Computed values

Crystal, Symmetry, System, Method, Remark, Theoretical band gap [eV], experimental value
NaBiTe2, R-3m, -, r2SCAN+rVV10, -, 1.41, -
zinc tin niobium oxide (ZnSn7Nb8O28), "C2, No. 5", -, r2SCANh, -, 2.91, -
As12Be8BiP3Sn8, "C2, No. 5", -, r2SCANh, -, 1.17, -
AlGeTe, "R-3m, No. 166", -, r2SCANh, -, 1.38, -
intermetallic La31V, "P4/mmm, No. 123", -, DFT-r2SCAN, -, 0.00, -
Tl2HgCl8, C2/m, -, DFT-HSE06, -, 2.61, -
BaY2PdO5, P4/mbm, -, DFT-HSE06, -, 3.90, -
GeRb2Te4Zn, "I-42m, No. 121", -, DFT-HSE06, -, 1.40, -
lanthanum aluminum selenide (La3AlSe6), "Cmc21, No. 36", -, DFT-HSE06, -, 2.61, -
barium indium phosphide (BaIn2P2), "P63/mmc, No. 194", -, DFT-HSE06, -, 0.71, -
Tl24SrZn7Cl40, I-4m2, -, HSEsol, -, 3.82, -
Si, -, -, DFT-HSE06, -, 1.14, "band gap 1.1 eV (diamond structure, 0 K)"
ordered ZnSn0.5Si0.5N2, "Pmn21, No. 31", -, DFT-HSE06, -, 2.59, -
SSb, "Pbcn, No. 60", -, DFT-HSE06, -, 1.10, -
Ag2In2SiSe6, Cc, -, G0W0 with spin-orbit coupling, -, 1.57, "optical gap 1.72 eV (single crystal, 200 K)"
intermetallic Au5Ga2, "Pnma, No. 62", -, DFT-r2SCAN, -, 0.00, -
CaNb2O4, Pbcm, -, DFT-HSE06, -, 2.14, -
C8Mg7O24Sn, "R-3, No. 148", no spin, r2SCAN+U, -, 4.15, -
ordered BeGe0.5Si0.5P2, "I-4, No. 82", -, r2SCANh, -, 1.59, -
As4CdGeIn2, "I-42m, No. 121", -, DFT-HSE06, -, 0.47, -
SSb2Se2, "R3m, No. 160", -, DFT-HSE06, -, 0.55, "SSb2Se2 (alloy, Pnma): band gap 1.25 eV (nanostructure, optical absorption)"
potassium bismuth selenide (K3BiSe3), "P213, No. 198", -, G0W0 with spin-orbit coupling, -, 3.21, -
Pr2GaTe, Cmcm, -, DFT-HSE06, 4f levels left out, 0.00, -
titanium tin oxide (TiSn9O20), "C2/m, No. 12", -, DFT-HSE06, -, 3.27, -